Computed values

1. monoclinic Tl₂Hg₃Se₄ (space group No. 15): hybrid DFT (HSE06) theoretical band-gap energy 2.0 eV [observed: optical gap = 1.57 eV (at an unstated temperature)]
2. hexagonal lanthanum sesquioxide (space group No. 164): r2SCAN+rVV10 energy of cohesion 7.14 eV/atom [observed: cohesive energy = 7.03 eV per atom (with the zero-point motion left in, extrapolated to 0 K, from enthalpies of formation and atomisation)]
3. huntite-type gadolinium ferroborate, r2SCAN+U relaxed structure: r2SCAN0 theoretical E_g^dir 5.22 eV
4. olivine lithium nickel phosphate: optB88-vdW (remark: in its own antiferromagnetic order) magnetic moment 0.0 Bohr magnetons per atom
5. caesium bismuth bromide perovskite, at the r2SCAN+rVV10 geometry: G0W0 from r2SCAN theoretical band-gap energy 4.1 eV [observed: optical gap = 2.62 eV (powder, absorption edge)]
6. rock salt strontium monoselenide (space group No. 225): BEEF-vdW compression modulus 39 GPa [observed: bulk modulus = 45.2 GPa (powder)]
7. zinc blende cadmium monosulfide (space group No. 216): PBE0 elastic stiffness coefficient c33 74.1 GPa, elastic stiffness coefficient c44 27.5 GPa, elastic stiffness coefficient c66 27.5 GPa
8. monoclinic cobalt thiophosphate (space group No. 12): PBE+U Co spin moment 2.50 Bohr magnetons [observed: ordered moment = 3.36 μB (for Co, at 4 K, by neutron diffraction, on a single crystal)]
9. cubic Cr₂₃C₆ (space group No. 225): rVV10 magnetic moment 0.0 Bohr magnetons per atom
10. La3CuGeSe7 (space group P63): PBE0 atomic volume 26 Å3/atom [observed: volume = 25.46 Å³/atom (diffraction)]
11. rock salt europium monoselenide: optB86b-vdW elastic stiffness coefficient c33 134 GPa, elastic stiffness coefficient c44 22.5 GPa, elastic stiffness coefficient c66 22.5 GPa [observed: C44 = 22.8 GPa (cubic, 77 K)]
12. La4Cu6MnS10 (space group P-1): PBE0 theoretical E_g^dir 3.24 eV
13. zinc blende ZnS: vdW-DF3-opt2 atomic volume 20 Å3/atom [observed: volume = 19.09 Å³/atom (diffraction)]
14. Magnéli phase V₅O₉: revPBE theoretical band-gap energy 0.0 eV [observed: band gap = 0.2 eV]
15. Ba2ZnV2O8 (space group P21/c): r2SCANh theoretical band-gap energy 4.9 eV
16. Re2P (space group Pnma): revTPSS atomic volume 13 Å3/atom [observed: volume = 13.62 Å³/atom (diffraction)]
17. karrooite (magnesium dititanate): vdW-DF3-opt2 aggregate shear modulus 73.8 GPa, Young's modulus (isotropic average) 193 GPa, aggregate Poisson's ratio 0.310, elastic stiffness coefficient c11 316 GPa, elastic stiffness coefficient c12 152 GPa, elastic stiffness coefficient c13 107 GPa [observed: Young's modulus = 241 GPa (polycrystal)]
18. CsCl-type caesium auride: r2SCAN+rVV10, corrected for spin-orbit coupling theoretical band-gap energy 1.1 eV [observed: optical gap = 2.6 eV (optical absorption)]
19. tetragonal yttrium vanadate (space group No. 141): MS2 formation energy -3.1 eV/atom
20. tetragonal germanium(IV) oxide: B3LYP atomic volume 10 Å3/atom [observed: volume = 9.22 Å³/atom (diffraction)]
21. B2 titanium nickelide (space group No. 221): hybrid DFT (HSE06) aggregate shear modulus 82.4 GPa, Young's modulus (isotropic average) 210 GPa, aggregate Poisson's ratio 0.273, elastic stiffness coefficient c11 222 GPa, elastic stiffness coefficient c12 120 GPa, elastic stiffness coefficient c13 120 GPa [observed: Young's modulus = 83 GPa (austenite, approximate), Poisson's ratio = 0.33 (austenite), C11 = 180 GPa (B2), C12 = 150 GPa (B2); TiNi (phase not stated): shear modulus = 27 GPa (parent (austenite) phase)]
22. CsCl-type caesium iodide (space group No. 221): B3LYP optical permittivity ε_opt 2.86 [observed: electronic permittivity = 3 (table mostly at 300 K)]
23. orthorhombic YGa (space group No. 63): B3LYP formation energy -0.7 eV/atom [observed: formation enthalpy = -140 kJ/mol (powder, high-temperature direct synthesis calorimetry)]
24. (NH4)6Sb4(SO4)3F12 (space group P3): hybrid DFT (HSE06) (remark: it relaxed far from the starting structure) theoretical band-gap energy 5.6 eV